First-principles data

When CsAsS3 (Immm) is calculated with HSE, the computed band-gap energy is 2.70 eV.

We ran vdW-DF-cx on LaFBr2 (R3m) and found that its ΔE_f is -3.00 eV/atom.

We ran MACE-MPA-0 (machine-learned potential) on LiIr2AgO6 (lithium iridium silver oxide) (R3) (remark: without LO-TO splitting) and found that its highest-frequency Γ mode without LO–TO splitting is 558 1/cm.

When SnHgSe2 (tin mercury selenide) (P4/mmm) is calculated with r²SCAN, the density is 7.854 g/cm³, the mean NN distance is 2.929 Å, the lattice parameter a is 4.151 Å, the lattice parameter c is 5.857 Å and the Hg-site bond length averaged over the 6 nearest neighbours is 2.933 Å.

When VNbO5 (vanadium niobium oxide) (P4/nmm) is calculated with SevenNet-0+D3(BJ) (machine-learned potential) (remark: doubtful: it relaxed to a cell whose proportions differ from the given one's by over 8%), the lowest optical phonon frequency at Γ (imaginary shown as negative) is -48.31 1/cm.

When intermetallic TaCu5Au4 (C2/m) is calculated with SevenNet-0 (machine-learned potential), the arithmetic mean of the Voigt and Reuss shear moduli is 29.80 GPa, the Young's modulus E in the Hill approximation is 83.85 GPa, the Poisson's ratio (Voigt–Reuss–Hill average) is 0.407, the polycrystalline longitudinal sound velocity is 3.655 km s⁻¹, the aggregate shear-wave velocity V_S is 1.450 km s⁻¹ and the Debye temperature from elastic constants is 198.0 K.

When GaZn2AgS2Se2 (Cm) is calculated with GGA-PBEsol, the ΔE_f is -0.55 eV/atom.

We ran BEEF-vdW on intermetallic IrRhCoCu (P3m1) (spins up-up-down-down) and found that its magnetic moment is 0.00 Bohr magnetons per atom.

We ran r²SCAN on Zn5CdS5Se (P3m1) and found that its K_0 is 72 GPa.

When Na2LiNiH6 (sodium lithium nickel hydride) (Fm-3m) is calculated with PET-OMat-S (machine-learned potential), the lowest optical phonon frequency at Γ (imaginary shown as negative) is 177.9 1/cm.

When NiSe2 (P-3m1) is calculated with r2SCAN+rVV10, the volume per atom is 18.0 Å³ per atom. In experiments on NiSe2 (Pa-3), the volume is 17.67 Å³/atom (diffraction).

We ran PET-OMat-S (machine-learned potential) on Au4InSn2Sb (gold indium tin antimonide) (Pmm2) and found that its ΔE_f is -0.15 eV/atom.

We ran r²SCAN on a nanosheet of NpSeO5 and found that its valence band maximum below the vacuum level is 6.75 eV.

We ran HSE on KYO2 (potassium yttrium oxide) (P63/mmc) (at 10 GPa) and found that its lattice parameter a is 3.360 Å, its lattice parameter c is 11.94 Å, its density is 4.554 g/cm³, its mean NN distance is 2.358 Å and its Y-site bond length averaged over the 6 nearest neighbours is 2.253 Å.

When Fe2P-type Pd2Si is calculated with PET-OMAD-S (machine-learned potential), the volume per atom is 13.9 Å³ per atom. As measured, Pd2Si (P-62m) has a volume of 13.94 Å³/atom (diffraction).

When ScAgSe2 (scandium silver selenide) (P-3m1) is calculated with AM05, the electron band mass is 0.44 m_0.